Calculated properties

| crystal | symmetry | measured | functional | remark | result |
|---|---|---|---|---|---|
| ordered Zr0.5Ti0.5O2 | Pc, monoclinic | ZrTiO4 (alloy, Pbcn): formation enthalpy -2024 kJ/mol (298 K, oxide-melt solution calorimetry) | DFT (LDA) | doubtful: it includes the strain energy of another functional's geometry | formation energy per atom -3.83 eV/atom |
| ordered Ge0.75Sn0.25O2 | P2/m, monoclinic | - | DFT-r2SCAN | - | modulus of rigidity (Hill average) 131.9 GPa; aggregate Young's modulus Y (VRH) 334.5 GPa; VRH Poisson's ratio 0.268; longitudinal sound speed in the polycrystalline material 8.057 km/s; polycrystalline transverse sound velocity 4.533 km/s |
| Ca2OTe | P4/nmm, tetragonal | - | DFT (LDA) | - | formation energy per atom -2.49 eV/atom |
| Y3S2 (yttrium sulfide) | R-3m, rhombohedral | - | DFT-PBEsol | - | second-order elastic constant C33 128.8 GPa; second-order elastic constant C44 44.79 GPa; VRH Poisson's ratio 0.282; longitudinal sound speed in the polycrystalline material 5.246 km/s; polycrystalline transverse sound velocity 2.890 km/s; θD^el 335.9 K |